DFT-HSE06 run on MgAgCl3 (magnesium silver chloride) [R-3], neutral Cl vacancy, 40 atoms per supercell (remark: doubtful) finished: calculated largest spacing between adjacent energy levels near the Fermi level = 1.802 eV
r2SCAN+SOC run on Ge2 N2 O1 [Cmc21], N-site Br, substitution level 1/16 finished: calculated largest spacing between adjacent energy levels near the Fermi level = 1.610 eV, calculated ε(lowest unoccupied) − ε(highest occupied) = 1.610 eV
AM05 run on Ge2 Hf1 N8 Si3 [R-3m], neutral Si-on-Ge antisite, 28 atoms per supercell finished: calculated largest spacing between adjacent energy levels near the Fermi level = 1.153 eV, calculated ε(lowest unoccupied) − ε(highest occupied) = 1.153 eV
r2SCANh run on Ca2SnO4 (calcium tin oxide) [Pbam], Ca-site Pb, substitution level 1/8 finished: calculated largest spacing between adjacent energy levels near the Fermi level = 3.316 eV, calculated ε(lowest unoccupied) − ε(highest occupied) = 3.316 eV [measured: undoped Ca2SnO4 (Pbam): band gap = 5.05 eV]
WC run on Cd2InAl3O8 (cadmium indium aluminum oxide) [Cm] finished: calculated largest spacing between adjacent energy levels near the Fermi level = 1.258 eV, calculated ε(lowest unoccupied) − ε(highest occupied) = 1.258 eV
DFT-HSE06 run on CoPtF6 (cobalt platinum fluoride) [P-31c], neutral Pt vacancy, 48 atoms per supercell finished: calculated largest spacing between adjacent energy levels near the Fermi level = 2.421 eV, calculated ε(lowest unoccupied) − ε(highest occupied) = 0.489 eV, total spin moment per cell = 22 μ_B, largest local spin magnetic moment μ_spin = 3.046 μ_B
vdW-DF-cx run on chalcopyrite MgSiP2 finished: calculated largest spacing between adjacent energy levels near the Fermi level = 1.278 eV, calculated ε(lowest unoccupied) − ε(highest occupied) = 1.278 eV [measured: band gap = 2.2 eV]
DFT-HSE06 run on CdAs2 (cadmium arsenide) [P41212], neutral As vacancy (site 1 of 2), 24 atoms per supercell finished: calculated largest spacing between adjacent energy levels near the Fermi level = 0.607 eV, calculated ε(lowest unoccupied) − ε(highest occupied) = 0.000 eV [measured: undoped CdAs2 (I4122): band gap = 1.0 eV (298 K)]
DFT-r2SCAN run on C19 Li10 O20 P1 [Cm] finished: calculated largest spacing between adjacent energy levels near the Fermi level = 1.171 eV, calculated ε(lowest unoccupied) − ε(highest occupied) = 1.171 eV
r2SCAN+rVV10 run on rhombohedral perovskite LaAlO3 finished: calculated largest spacing between adjacent energy levels near the Fermi level = 4.352 eV, calculated ε(lowest unoccupied) − ε(highest occupied) = 4.352 eV [measured: band gap = 5.5 eV (rhombohedral perovskite, single crystal, 300 K, VUV optical absorption)]
DFT-HSE06 run on MoTe2 (molybdenum telluride) [P-6m2], Mo-site Sc (site 2 of 3), substitution level 1/12 (remark: doubtful: a hybrid seldom loses a moment, so this one has probably kept a false state from its start) finished: calculated largest spacing between adjacent energy levels near the Fermi level = 0.266 eV, calculated ε(lowest unoccupied) − ε(highest occupied) = 0.000 eV, total spin moment per cell = 0.000 μ_B, largest local spin magnetic moment μ_spin = 0.000 μ_B [measured: undoped MoTe2 (phase not stated): band gap = 1.0 eV (approximate)]
DFT-HSE06 run on MgInBr3 (magnesium indium bromide) [Pnma], neutral Mg vacancy, 40 atoms per supercell finished: calculated largest spacing between adjacent energy levels near the Fermi level = 1.897 eV, calculated ε(lowest unoccupied) − ε(highest occupied) = 1.897 eV